TlLuTa2O8 (space group C2); r2SCAN; ρ 9.93 g/cc; formation energy with respect to competing phases 39 meV atom⁻¹; atomization energy per atom 6.56 eV atom⁻¹
rhenium trichloride (space group R32, #155); r2SCAN+rVV10; ρ 4.38 g/cc; formation energy with respect to competing phases 64 meV atom⁻¹; atomization energy per atom 3.84 eV atom⁻¹; vs experiment: ReCl3 (R-3m): density = 4.81 g/cm³ (298 K), cohesive energy = 3.65 eV per atom (heats of formation)
NaCu2F6 (space group P4_1, #76); r2SCAN; calculated direct gap E_g^dir 0.42 eV
NbMnH3 (space group Cmcm, #63); r2SCAN; V/N 7.6 Å³ per atom
KY(CO3)2 (space group R-3); r2SCAN+rVV10; magnetic moment per atom 0.00 μ_B/atom
KGd2CuSe4 (space group Cmcm, #63); r2SCAN+rVV10; magnetic moment per atom 0.00 μ_B/atom
LiPbLuO4 (space group Cc, #9); r2SCAN; ρ 8.90 g/cc; atomization energy per atom 5.08 eV atom⁻¹
Mg4Ni2PtO8 (space group Pmmm, #47); r2SCAN+U; V/N 10.1 Å³ per atom
CsTaS3 (space group P6_3/mmc, #194); HSE06; calculated bandgap 0.00 eV
ordered NaFeSe1.5S0.5 (space group C2, #5); r2SCAN+rVV10; magnetic moment per atom 0.00 μ_B/atom
FeHfF6 (space group P-1, #2); r2SCAN+U; maximum local moment m_max 3.49 Bohr magnetons; magnetisation μ_0M 0.00 T; energy by which FM order is favored over the best competing order -1 meV per magnetic atom
Ti4AlSnC2 (space group P-6m2, #187); r2SCAN; formation energy with respect to competing phases 5 meV atom⁻¹
CsAuO2 (space group Immm, #71); r2SCANh; heat of formation -0.85 eV atom⁻¹
BeFeF5 (space group C2/c, #15); r2SCAN+U; V/N 12.0 Å³ per atom
Cs3Au3Sb2 (space group R-3m); an optimally tuned hybrid (PBE-based, with a spin-orbit correction); calculated E_g^dir − E_g (optimally tuned hybrid) 0.21 eV
NbSiCl8 (space group P-1); r2SCAN+rVV10; V/N 26.3 Å³ per atom
PbZrF8 (space group P422, #89); r2SCAN; ρ 6.59 g/cc; formation energy with respect to competing phases 74 meV atom⁻¹; atomization energy per atom 4.53 eV atom⁻¹
FeSn3O3N (space group Imm2, #44); r2SCAN+rVV10; magnetic moment per atom 0.00 μ_B/atom
CsThPS (space group Pnma, #62); r2SCAN; calculated bandgap 1.78 eV
TaNi (space group Pm-3m); r2SCAN; heat of formation -0.05 eV atom⁻¹
Co2FeO3F (space group Ima2, #46); r2SCAN+U+rVV10; maximum local moment m_max 3.90 Bohr magnetons; magnetisation μ_0M 0.76 T; energy by which FM order is favored over the best competing order -69 meV per magnetic atom
V3O5(OH) (space group Cm, #8); r2SCAN; maximum local moment m_max 1.30 Bohr magnetons; magnetisation μ_0M 0.49 T; energy by which FM order is favored over the best competing order 6 meV per magnetic atom
chalcopyrite lithium gallium selenide; HSE06; calculated bandgap 3.24 eV; vs experiment: band gap = 3.4 eV (powder, optical band gap)
K2RuSbO6 (space group P4/mmm, #123); r2SCAN; V/N 12.1 Å³ per atom